Computed values

orthorhombic CdZn<sub>2</sub>Te<sub>3</sub> (C222<sub>1</sub>, #20) | DFT-HSE06 | calculated largest energy gap near the Fermi level: 1.884 eV | calculated energy of the lowest unoccupied state relative to the highest occupied state: 1.884 eV
Ga4As3Sb (C2221), Si substituting for As (site 1 of 2), 1 in 12 | DFT-r2SCAN | calculated largest energy gap near the Fermi level: 0.577 eV | calculated energy of the lowest unoccupied state relative to the highest occupied state: 0.000 eV; vs lab value: GaAs0.75Sb0.25 (alloy, F-43m): band gap = 1.08 eV (film, 300 K, photoemission)
Cd6Hg2PS7 (Cmm2), middle pair | DFT-PBEsol | calculated largest energy gap near the Fermi level: 0.428 eV | calculated energy of the lowest unoccupied state relative to the highest occupied state: 0.000 eV
monoclinic HfSn<sub>3</sub>S<sub>2</sub>Se<sub>6</sub> (Pm, #6) | HSE06+D3(BJ) | calculated largest energy gap near the Fermi level: 0.398 eV | calculated energy of the lowest unoccupied state relative to the highest occupied state: 0.398 eV
tetragonal Ga<sub>2</sub>Se<sub>5</sub> (I4/m, #87), Si<sub>Ga</sub>, substituted fraction x = 1/8 | r2SCAN+D3(BJ) | calculated largest energy gap near the Fermi level: 1.788 eV | calculated energy of the lowest unoccupied state relative to the highest occupied state: 0.000 eV
trigonal beryllium selenide (P-3m1, #164), As<sub>Se</sub>, substituted fraction x = 1/18 | DD-r2SCANH | calculated largest energy gap near the Fermi level: 3.655 eV | calculated energy of the lowest unoccupied state relative to the highest occupied state: 0.000 eV; vs lab value: undoped BeSe (F-43m): band gap = 4.2 eV
stishovite (silicon dioxide) | SOGGA11-X | calculated largest energy gap near the Fermi level: 10.29 eV | calculated energy of the lowest unoccupied state relative to the highest occupied state: 10.29 eV; vs lab value: optical gap = 8.75 eV (single crystal, 290 K, optical absorption threshold)
monoclinic AsS<sub>2</sub> (P2<sub>1</sub>, #4) | DD-PBE0 | calculated largest energy gap near the Fermi level: 2.067 eV | calculated energy of the lowest unoccupied state relative to the highest occupied state: 2.067 eV
monoclinic arsenic selenide (C2/m, #12) | TASK | calculated largest energy gap near the Fermi level: 1.034 eV | calculated energy of the lowest unoccupied state relative to the highest occupied state: 1.034 eV; vs lab value: As2Se3 (amorphous): optical gap = 1.76 eV (300 K, liquid quenched)
InAl3As2Sb2 (P-4m2), neutral Al vacancy (next to 2 As and 2 Sb), 32-atom cell | DFT-HSE06 | calculated largest energy gap near the Fermi level: 0.955 eV | calculated energy of the lowest unoccupied state relative to the highest occupied state: 0.000 eV
3R delafossite YCuO<sub>2</sub>, Ag<sub>Cu</sub>, substituted fraction x = 1/7 | r2SCAN+rVV10 | calculated largest energy gap near the Fermi level: 2.910 eV | calculated energy of the lowest unoccupied state relative to the highest occupied state: 2.910 eV; vs lab value: undoped YCuO2 (phase not stated): optical gap = 3.5 eV
Ca8AuBi5 (I-4), neutral Bi-on-Ca antisite (site 2 of 2), 28-atom cell | DFT-HSE06 | calculated largest energy gap near the Fermi level: 0.276 eV | calculated energy of the lowest unoccupied state relative to the highest occupied state: 0.276 eV | total spin magnetic moment of the cell: 1 Bohr magnetons | maximum spin magnetic moment on a single atom: 0.140 Bohr magnetons